DFT results

aluminum bismuth arsenide Al2BiAs in I-42d by r2SCAN+rVV10 => volume 26.8 Å³ per atom
Y2PtGe3 in P6/mmm by r2SCAN+rVV10 => volume 20.4 Å³ per atom
intermetallic KYSn in P4/nmm by r²SCAN => volume 39.8 Å³ per atom
BeAl2GeO6 in Pmn21 by r²SCAN => volume 8.6 Å³ per atom
neodymium tin sulfide Nd2SnS5 in Pbam by PBE => volume 22.4 Å³ per atom [experiment: volume 21.40 Å³/atom (293 K, diffraction)]
ordered Cs0.5K0.5VCl3 in P63/mmc by r2SCAN+rVV10 => volume 24.9 Å³ per atom
lanthanum cobalt boride LaCoB in P4/nmm by r2SCAN+rVV10 => volume 17.8 Å³ per atom
potassium gadolinium tin telluride KGdSnTe4 in P21 by r2SCAN+rVV10 => volume 36.4 Å³ per atom
potassium barium niobium oxide KBa2Nb3O10 in Amm2 by r²SCAN => volume 15.2 Å³ per atom
lutetium titanium oxide LuTiO3 in R32, without spin polarization by r²SCAN => volume 12.0 Å³ per atom
BeSiO3 in R-3c by r²SCAN => volume 7.3 Å³ per atom
lead manganese oxide PbMnO3 in Fd-3m by r2SCAN+U => volume 12.4 Å³ per atom